Computed values

[PET-OMat-S (machine-learned potential)] NaBiSe2 (Imma): volume = 27.0 Å³ per atom
[PBEsol] delafossite CuInO2 (R-3m), +0.75% biaxial strain in the (11-20) plane: volume = 13.7 Å³ per atom [observed: unstrained CuInO2 (R-3m): volume 13.60 Å³/atom (diffraction)]